First-principles data

Crystal & Symmetry & System & Method & Remark & Result & lab value \\
\hline
Ge$_{3}$Si$_{2}$C & I$\bar{4}$m2 & - & GGA-PBE & without LO-TO splitting & highest zone-center phonon 532 cm⁻¹ & - \\
LuYSi$_{2}$O$_{7}$ & C2 & - & GGA-PBE & - & calculated smallest direct gap 4.843 eV & - \\
Ti$_{2}$ZrSr$_{3}$O$_{9}$ & Cmmm & (001) biaxial strain, ε = -2.25% & r²SCAN & - & electron effective mass 0.66 electron masses & - \\
NbHf$_{3}$S$_{8}$ & I$\bar{4}$2m & - & GGA-PBEsol & - & density 6.247 g/cm³; mean distance to the nearest neighbour 2.454 Å; lattice constant a 6.101 Å; lattice constant c 12.64 Å; mean distance from the Nb site to its 4 nearest neighbours 2.362 Å & - \\
CdSn$_{3}$O$_{4}$ & C2/m & (001) biaxial strain, ε = +3.6% & rev-vdW-DF2 & - & energy relative to the unstrained cell 14.88 meV/atom; mean in-plane stress, positive in tension 3.806 GPa & - \\
B$_{2}$PN & - & 2D sheet, -0.8% uniaxial strain along the shortest lattice vector & GGA-PBEsol & - & hole mass (harmonic mean over directions) 0.300 m_e; energy relative to the unstrained cell 1.212 meV/atom; uniaxial stress, positive in tension -1.358 N/m & - \\
ZrNbSi$_{2}$O$_{8}$ & I$\bar{4}$m2 & (110) biaxial strain, ε = +3% & PET-OMAD-S (machine-learned potential) & - & energy relative to the unstrained cell 17.25 meV/atom; mean in-plane stress, positive in tension 8.363 GPa & - \\
MoW$_{2}$VS$_{8}$ & P3m1 & at 2 GPa & rSCAN & - & density of states within about 0.4 eV of the Fermi level 0.089 states/eV per atom; spin polarisation near the Fermi level -39.80 %; largest spin moment on one atom 0.912 μB & - \\
M'-YTaO4 & P2/c & - & GGA-PBEsol & - & volume 12.1 Å³ per atom & volume 12.21 Å³/atom (diffraction) \\
Ga$_{5}$InN$_{6}$ & Cm & (001) biaxial strain, ε = -1.5% & GGA-PBEsol & - & energy relative to the unstrained cell 6.181 meV/atom; mean in-plane stress, positive in tension -5.131 GPa & - \\
ordered W$_{0.5}$Mo$_{0.5}$S$_{2}$ & - & 2D sheet, +3% in-plane uniaxial strain perpendicular to the shortest lattice vector & GFN1-xTB (tight binding) & - & energy relative to the unstrained cell 7.455 meV/atom; uniaxial stress, positive in tension 2.548 N/m & - \\
Cu2Hg2N & P4/mmm & - & LDA (VWN) & - & calculated band gap 0.00 eV & - \\
ReNbS$_{2}$Se$_{2}$ & P$\bar{6}$m2 & - & optB88-vdW & - & density of states within about 0.2 eV of the Fermi level 0.763 states/eV per atom & - \\
HfZrO4 & P-4m2 & +0.8% uniaxial strain along [110] & GGA-PBE & - & electron effective mass 0.87 electron masses & - \\
LaAlO3 & Imma & at 4.5 GPa & GGA-PBE & - & electron effective mass 0.62 electron masses & - \\
CuAgS$_{2}$ & P2$_{1}$/c & (001) biaxial strain, ε = +1.5% & GGA-PBE & - & volume 20.0 Å³ per atom & - \\
VNbO4 & P-421m & -0.8% biaxial strain in the (110) plane & GGA-PBEsol & - & density of states within about 0.4 eV of the Fermi level 0.375 states/eV per atom; spin polarisation near the Fermi level 69.96 %; largest spin moment on one atom 1.599 μB; energy relative to the unstrained cell 2.736 meV/atom; mean in-plane stress, positive in tension -4.801 GPa & - \\
MgCdPI & P3m1 & +1% biaxial strain in the (0001) plane & PBE+D3(BJ) & - & volume 31.0 Å³ per atom & - \\
Ga6P5As & P3m1 & +2.25% shear strain between [0001] and [1-100] & r²SCAN & without LO-TO splitting & highest zone-center phonon 388 cm⁻¹ & - \\
SrNbO2Se & P4/mmm & - & r²SCAN & - & density of states within about 0.2 eV of the Fermi level 0.299 states/eV per atom & - \\
ZrVN2 & P4/mmm & - & MACE-MPA-0 (machine-learned potential) & - & lowest optical phonon at the zone centre (negative if imaginary) 99.22 cm⁻¹ & - \\
Zn$_{2}$CdMgTe$_{4}$ & P3m1 & - & GGA-PBE & - & electron effective mass 0.09 electron masses & - \\
Fe$_{2}$CaSi$_{4}$O$_{12}$ & C2 & - & r²SCAN & - & largest spin moment on one atom 4.200 μB & - \\
Sn$_{2}$Cu$_{2}$AgPd$_{3}$ & Pm & - & WC & - & volume 15.7 Å³ per atom & - \\